DFT results

Calculations on trigonal B2BaF2O3 [P31m] (on the lattice of PbB2O3F2) with HSE06+BSE yield a lowest direct exciton binding energy of 1.158 eV, an energy of the lowest optically active exciton of 8.770 eV and a BSE refractive index at 589 nm of 1.759. With HSE06+BSE, we obtain for monoclinic C2H6Zn [P21/c] (at 8 GPa) a lowest direct exciton binding energy of 0.724 eV and a BSE refractive index at 589 nm of 2.128. Calculations on tetragonal BeO [P42/mnm] with HSE06+BSE yield a lowest direct exciton binding energy of 0.744 eV, a strong-absorption onset (α = 10 μm⁻¹) of 8.366 eV, a reflectivity at 589 nm of 7.482 %, a n at 589 nm of 1.753, a n at 193 nm of 1.948 and an imaginary refractive index (193 nm) of 0.000. As measured, BeO (hexagonal, P63mc) has a refractive index of 1.72 (at 589 nm). As measured, BeO (wurtzite, P63mc) has an exciton binding energy of 175 meV. With HSE06+BSE, we obtain for hexagonal O2Si [P6322] (-2.4% uniaxial strain along [11-20]) a lowest direct exciton binding energy of 1.375 eV, a reflectivity at 589 nm of 4.472 % and a n at 589 nm of 1.536. As measured, unstrained O2Si (quartz, P3121) has a refractive index of 1.544 (at 589 nm, birefringent). As measured, unstrained O2Si (α-quartz, P3121) has an exciton binding energy of 0.6 eV (single crystal, approximate, absorption edge minus first exciton peak). With HSE06+BSE, we obtain for rhombohedral Lu6MoO12 (remark: doubtful) a lowest direct exciton binding energy of 0.914 eV, an energy of the lowest optically active exciton of 3.126 eV and a BSE refractive index at 589 nm of 2.188. With G0W0+BSE, we obtain for trirutile-type F6Li2Ti (at 3 GPa) a lowest direct exciton binding energy of 3.072 eV, an energy of the lowest optically active exciton of 7.187 eV and a BSE refractive index at 589 nm of 1.531. Calculations on SO2 [Aea2] (at 0.5 GPa) with G0W0+BSE yield a lowest direct exciton binding energy of 3.825 eV, an energy of the lowest optically active exciton of 3.568 eV and a BSE refractive index at 589 nm of 1.555. Measurements on SO2 (Aea2) find a refractive index of 1.48 (film, at 670 nm, 85 K, two-angle laser interferometry). With G0W0+BSE, we obtain for orthorhombic FHMgO [Pmn21] a lowest direct exciton binding energy of 1.194 eV, an energy of the lowest optically active exciton of 7.742 eV and a BSE refractive index at 589 nm of 1.472. Calculations on orthorhombic F14In2SbSc3 [Imm2] (at 20 GPa) with HSE06+BSE yield a lowest direct exciton binding energy of 0.883 eV, an energy of the lowest optically active exciton of 3.654 eV and a BSE refractive index at 589 nm of 2.004. With HSE06+BSE, we obtain for trigonal F6Li2Sn [P312] a lowest direct exciton binding energy of 2.413 eV, an energy of the lowest optically active exciton of 5.301 eV and a BSE refractive index at 589 nm of 1.529. With G0W0+BSE, we obtain for orthorhombic CO2 [Pbcn] (at 6 GPa) a lowest direct exciton binding energy of 3.886 eV and a BSE refractive index at 589 nm of 1.556. Experiment gives CO2 (cubic) at ambient pressure a refractive index of 1.4 (at 589 nm, solid CO2). Calculations on orthorhombic B4CaO7 [Cmcm] with HSE06+BSE yield a lowest direct exciton binding energy of 1.078 eV, an energy of the lowest optically active exciton of 8.023 eV and a BSE refractive index at 589 nm of 1.777. Calculations on urea (CH4N2O) with G0W0+BSE yield a lowest direct exciton binding energy of 2.462 eV, an energy of the lowest optically active exciton of 7.012 eV and a BSE refractive index at 589 nm of 1.602. In experiments on it, the refractive index is 1.484 (at 589 nm, in the basal plane, mineralogical optical data). With HSE06+BSE, we obtain for trigonal BCaNO5 [P3121] a lowest direct exciton binding energy of 1.474 eV and a BSE refractive index at 589 nm of 1.873. Calculations on tetragonal F6Sr2Zn [I4/mmm] with HSE06+BSE yield a lowest direct exciton binding energy of 1.941 eV, an energy of the lowest optically active exciton of 6.731 eV and a BSE refractive index at 589 nm of 1.522. With HSE06+BSE, we obtain for triclinic C4H6N4O3Se2 [P-1] (-2.4% biaxial strain in the (100) plane) a lowest direct exciton binding energy of 1.591 eV, an energy of the lowest optically active exciton of 3.329 eV and a BSE refractive index at 589 nm of 1.999. Calculations on LiAgWO4 [I-4] with HSE06+BSE yield a lowest direct exciton binding energy of 1.338 eV, an energy of the lowest optically active exciton of 3.499 eV and a BSE refractive index at 589 nm of 1.967. With HSE06+BSE, we obtain for triclinic C6H12N2O8 [P-1] a lowest direct exciton binding energy of 3.836 eV and an energy of the lowest optically active exciton of 4.344 eV. With HSE06+BSE, we obtain for alpha-CF4 [C2/c] (at 2 GPa) a lowest direct exciton binding energy of 3.377 eV, an energy of the lowest optically active exciton of 9.934 eV and a BSE refractive index at 589 nm of 1.380. Calculations on hexagonal Xe [P63/mmc] (-2.4% biaxial strain in the (0001) plane) with HSE06+BSE yield a lowest direct exciton binding energy of 1.425 eV, an energy of the lowest optically active exciton of 5.935 eV and a BSE refractive index at 589 nm of 1.594. When unstrained Xe (fcc, Fm-3m) is measured, the exciton binding energy is 1.02 eV (Wannier series Rydberg, fitted for n >= 2). When unstrained Xe (solid, Fm-3m) is measured, the refractive index is 1.485 (at 589 nm, 80 K). Calculations on YOBr [P4/nmm] (on the lattice of SbOBr) with HSE06+BSE yield a lowest direct exciton binding energy of 0.524 eV and a BSE refractive index at 589 nm of 2.071. Calculations on tetragonal Na4O5U [I4/m] with HSE06+BSE (remark: doubtful) yield a lowest direct exciton binding energy of 2.206 eV and an energy of the lowest optically active exciton of 3.117 eV. Calculations on triclinic AuCdF5 [P-1] (-1.5% biaxial strain in the (001) plane) with G0W0+BSE yield a lowest direct exciton binding energy of 4.364 eV, an energy of the lowest optically active exciton of 5.572 eV and a BSE refractive index at 589 nm of 1.534. Calculations on monoclinic C4H10 [P21/c] (-1.2% biaxial strain in the (001) plane) with HSE06+BSE yield a lowest direct exciton binding energy of 1.890 eV, an energy of the lowest optically active exciton of 7.259 eV and a BSE refractive index at 589 nm of 1.644. With HSE06+BSE, we obtain for monoclinic As2BaGeO8 [C2/m] (+1.6% biaxial strain in the (001) plane, other dimensions held) a lowest direct exciton binding energy of 0.764 eV, an energy of the lowest optically active exciton of 4.137 eV, a reflectivity at 589 nm of 9.374 % and a n at 589 nm of 1.883. With HSE06+BSE, we obtain for SiH4 [I-43m] a lowest direct exciton binding energy of 1.990 eV, an energy of the lowest optically active exciton of 6.354 eV and a BSE refractive index at 589 nm of 1.727. Calculations on triclinic ordered SiS1.5Se0.5 [P1] (Cm order) with HSE06+BSE yield a lowest direct exciton binding energy of 1.191 eV and a BSE refractive index at 589 nm of 2.196. With HSE06+BSE, we obtain for rhombohedral C2CaO6Sn [R-3] a lowest direct exciton binding energy of 0.987 eV, an energy of the lowest optically active exciton of 4.003 eV, a strong-absorption onset (α = 10 μm⁻¹) of 3.789 eV, a reflectivity at 589 nm of 12.33 % and a n at 589 nm of 2.083. Calculations on Zr3TiO8 [P-43m] (+1.2% biaxial strain in the (001) plane) with HSE06+BSE yield a lowest direct exciton binding energy of 0.584 eV, an energy of the lowest optically active exciton of 4.582 eV and a BSE refractive index at 589 nm of 2.359. Calculations on orthorhombic CF3I [Cmc21] (-0.75% biaxial strain in the (010) plane) with HSE06+BSE yield a lowest direct exciton binding energy of 2.401 eV and an energy of the lowest optically active exciton of 3.785 eV. Calculations on rhombohedral P [R-3m] with HSE06+BSE yield a lowest direct exciton binding energy of 0.777 eV, an energy of the lowest optically active exciton of 3.568 eV and a BSE refractive index at 589 nm of 2.359. As measured, P (Cmce) has an exciton binding of 0.0097 eV (at 12 K, by infrared magneto-reflection, on a single crystal). As measured, P (I-43m) has a refractive index of 2.1442 (at 589 nm, isotropic form). Calculations on tetragonal AgC2Cs [P42/mmc] with HSE06+BSE yield a lowest direct exciton binding energy of 0.927 eV, a reflectivity at 589 nm of 12.27 % and a n at 589 nm of 2.078.